{"formula": "ZrTe3O8", "sg": "Ia-3", "xc": "BLYP", "remark": "of the electrons alone, at long wavelengths", "real part of the refractive index": 2.10, "optical birefringence": 0.000}
{"formula": "Mg3Al2Si3O12", "sg": "Ia-3d", "xc": "revPBE", "formation energy per atom [eV atom⁻¹]": -2.65, "experiment": "formation enthalpy -3.257 eV/atom (pyrope, 298.15 K)"}
{"formula": "hexagonal lanthanum oxide", "sg": "P-3m1", "xc": "BLYP", "B0 [GPa]": 107, "experiment": "bulk modulus 113 GPa (powder, high-pressure equation of state)"}
{"formula": "cubic thallium iodide", "xc": "revPBE", "lattice constant a [Å]": 4.398, "experiment": "a = 4.18 Å (CsCl type)"}